GGA-PBEsol gives MgCuAl4O8 [#216] (-2% uniaxial strain along [001]) a density of 4.066 g/cm³, a mean distance to the nearest neighbour of 1.910 Å, a shortest distance from Al to its first shell of neighbours of 1.898 Å, a longest distance from Al to its first shell of neighbours of 1.929 Å and a mean transverse strain of 0.829 %.
rigid-ion Morse (force field) gives cubic perovskite barium metatitanate (-2.4% uniaxial strain along [110], other dimensions held) an energy relative to the unstrained cell of 7.559 meV/atom and a uniaxial stress, positive in tension of -8.097 GPa.
r²SCAN predicts that TaNbN2 [P-6m2] (P-6m2 order with 25% unlike pairs) has a density of states within about 0.4 eV of the Fermi level of 0.069 states/eV per atom.
GGA-PBEsol predicts that ordered Ba0.5Ca0.5HfO3 [#123] has a formation energy of -3.4 eV per atom.
PBE+D3(BJ) gives Li3SI [R3] (remark: without LO-TO splitting) a highest zone-center phonon frequency of 530 cm⁻¹.
EAM (force field) predicts that CoCu [#129] has a volume of 12 Å³ per atom.
rev-vdW-DF2 predicts that ZrSe3 [P21/m] has a volume of 24 Å³ per atom. As measured, it has a volume of 23.74 Å³/atom (diffraction).
PET-OMAD-S (machine-learned potential) gives In2Al2Sb3As [R3m] (on the lattice of Ga2Al2Sb3As) a lowest optical phonon at the zone centre (negative if imaginary) of 20.75 cm⁻¹.
PW91 gives lithium manganese(II) phosphate [#82] a volume of 13 Å³ per atom. When LiMnPO4 (Pnma) is measured, the volume is 10.81 Å³/atom (diffraction).
GGA-PBE gives MoCSi [#107] (-0.8% biaxial strain in the (001) plane) a density of states within about 0.2 eV of the Fermi level of 0.473 states/eV per atom, a mean Fermi velocity of 4.553 10⁵ m/s, an energy relative to the unstrained cell of 1.686 meV/atom and a mean in-plane stress, positive in tension of -2.114 GPa.
PBE+D3(BJ) predicts that B1 zinc monoxide (+1.5% shear strain between [110] and [001]) has an energy relative to the unstrained cell of 0.570 meV/atom and a shear stress of 1.250 GPa.
optB88-vdW gives hafnium(III) nitride [#194] (remark: doubtful: it includes the strain energy of another functional's geometry) a formation energy of -1.9 eV per atom. When HfN (B1, Fm-3m) is measured, the formation enthalpy is -88.2 kcal/mol (298 K).
r²SCAN predicts that Cs2InSbBr6 [#225] (-2% biaxial strain in the (111) plane) has a calculated smallest direct gap of 0.170 eV.
GGA-PBEsol predicts that polydymite (trinickel tetrasulfide) (-1.5% uniaxial strain along [111]) has a volume of 14 Å³ per atom. As measured, unstrained Ni3S4 (Fd-3m) has a volume of 16.05 Å³/atom (diffraction).
SevenNet-0 (machine-learned potential) predicts that ordered SnS0.5Se0.5 [#156] has a volume of 29 Å³ per atom.
GGA-PBE predicts that ordered Mg0.5Cd0.25Zn0.25O [#6] (remark: doubtful: it includes the strain energy of another functional's geometry) has a formation energy of -1.9 eV per atom.
GGA-PBE predicts that ordered Ta0.5Nb0.5P2 [#8] (+0.75% uniaxial strain along [100]) has an energy relative to the unstrained cell of 0.928 meV/atom and a uniaxial stress, positive in tension of 2.526 GPa.
LDA predicts that lutetium orthotantalate [#115] has a formation energy of -3.6 eV per atom.
SCAN gives HfZrNbN3 [#156] a density of states within about 0.4 eV of the Fermi level of 0.339 states/eV per atom.
r²SCAN predicts that TaHfMoC3 [#156] has a volume of 11 Å³ per atom.
GGA-PBEsol gives CdGeAs2 [Aem2] (+0.8% biaxial strain in the (100) plane) an energy relative to the unstrained cell of 1.036 meV/atom and a mean in-plane stress, positive in tension of 0.875 GPa.
PBE0 predicts that niobium oxide trichloride [#136] has a calculated smallest direct gap of 4.492 eV.
LDA predicts that ZrPtSe4 [#10] (+1.5% uniaxial strain along [100]) has an energy relative to the unstrained cell of 0.521 meV/atom and a uniaxial stress, positive in tension of 0.529 GPa.
WC gives RhNi2Al3 [#164] a density of states within about 0.2 eV of the Fermi level of 0.564 states/eV per atom.